Calculated properties

Task: estimate the r²SCAN result for CdAlB4 (Immm, orthorhombic) (in the unit cell of MgAlB4).
Answer: avg. NN distance r_NN 1.965 Å and average Cd-site bond length (12 nearest neighbors) 2.429 Å

Q: What does MACE-MPA-0 (machine-learned potential) give for Pt2Cu2AsPS4 (Cm, monoclinic) (under 4 GPa)?
A: The atomic volume is 17 Å³ per atom.

Q: What does GGA-PBEsol give for AlCo3Ge2 (P6/mmm)?
A: The electronic density of states near the Fermi level (within about 0.2 eV) is 0.756 states/eV per atom, the near-E_F spin polarization is -14.52 %, the Voigt–Reuss–Hill shear modulus is 95.15 GPa, the Young's modulus (Voigt–Reuss–Hill average) is 241.4 GPa, the elastic tensor component C11 is 299.0 GPa and the elastic tensor component C12 is 114.2 GPa.

Task: estimate the AM05 result for ScCo3B2 (P6/mmm, hexagonal).
Answer: electronic density of states near the Fermi level (within about 0.4 eV) 0.620 states/eV per atom

Q: What does HSE12 give for W2Ru (P4/mmm, tetragonal) (in the unit cell of Ta2Ru)?
A: The electronic density of states near the Fermi level (within about 0.2 eV) is 0.797 states/eV per atom.

Q: What does BEEF-vdW give for KLaSi2O6 (Fm-3m, cubic)?
A: The min. optical phonon freq. at Γ (imag. as negative) is 180.5 cm⁻¹.

Task: estimate the rMS-RPBEl result for MgBeSi2As4 (I-4, tetragonal).
Answer: electron effective mass 0.39 m_0

Task: estimate the PET-OMAD-S+D3(BJ) (machine-learned potential) result for digold sulfide (Au2S) (Pn-3m, cubic) (under 1 GPa).
Answer: atomic volume 23 Å³ per atom
In experiments on Au2S (Pn-3m) at ambient pressure, the volume is 21.09 Å³/atom (diffraction).

Task: estimate the PET-OMat-S (machine-learned potential) result for Ti6CuRu2Zn3 (Cmmm, orthorhombic).
Answer: aggregate shear-wave velocity V_S 2.665 km s⁻¹ and θ_D from elastic constants 360.4 K

Task: estimate the r²SCAN result for pyrite ferrous disulfide (under 5 GPa).
Answer: atomic volume 13 Å³ per atom
Measurements on FeS2 (Pa-3) at ambient pressure find a volume of 13.24 Å³/atom (diffraction).

Q: What does GGA-PBEsol give for MgSnBr6 (R-3, rhombohedral) (+3% (0001) biaxial strain) (remark: without LO-TO splitting)?
A: The highest optical phonon frequency at Γ is 223 cm⁻¹.

Q: What does GGA-PBEsol give for Ni3PdCd8 (Pm-3m, cubic) (in the unit cell of Ni3PdIn8)?
A: The min. optical phonon freq. at Γ (imag. as negative) is 71.54 cm⁻¹.

Q: What does GGA-PBEsol give for Ga2SbN2As (P3m1)?
A: The incompressibility is 90 GPa.

Task: estimate the HISS result for BaSr3Sn2Te6 (Cm, monoclinic).
Answer: calculated electronic band gap 2.1 eV

Q: What does HSE give for C40 VSi2 (P6222)?
A: The electronic density of states near the Fermi level (within about 0.2 eV) is 0.376 states/eV per atom and the ΔE relative to P6422 is 0.00 meV/atom.

Q: What does r²SCAN give for Ir2Ni4In2BC (I4/mmm)?
A: The atomic volume is 13 Å³ per atom.

Q: What does HSE give for TaIr5 (Cmmm, orthorhombic) (-0.75% (001) biaxial strain)?
A: The min. optical phonon freq. at Γ (imag. as negative) is 116.3 cm⁻¹.

Task: estimate the r²SCAN result for LuInN2 (I41/amd, tetragonal).
Answer: E_f -1.0 eV atom⁻¹

Task: estimate the GGA-PBEsol result for ScSbO4 (C2/m).
Answer: atomic volume 14 Å³ per atom

Task: estimate the PBEsol+SOC result for LaIr3B2 (P6/mmm).
Answer: electronic density of states near the Fermi level (within about 0.2 eV) 0.402 states/eV per atom

Q: What does r²SCAN give for La2Ge2Se (R-3m, rhombohedral) (shear strain of +1.5% between the [0001] and [11-20] directions)?
A: The avg. NN distance r_NN is 2.883 Å, the minimum first-shell distance around La is 3.124 Å and the first-shell La bond distance (max.) is 3.369 Å.

Task: estimate the r²SCAN+SOC result for Ag10PtAu (Fmmm, orthorhombic) (+3% (100) biaxial strain, out-of-plane dimension fixed).
Answer: electronic density of states near the Fermi level (within about 0.4 eV) 0.284 states/eV per atom

Task: estimate the HSE result for Mg2Zn3Se4Te (R3m) (-1.2% uniaxial strain along [1-100]).
Answer: average transverse strain 0.356 %

Q: What does optB86b-vdW give for Sc4CS3 (I4/mmm, tetragonal)?
A: The E_f is -1.8 eV atom⁻¹.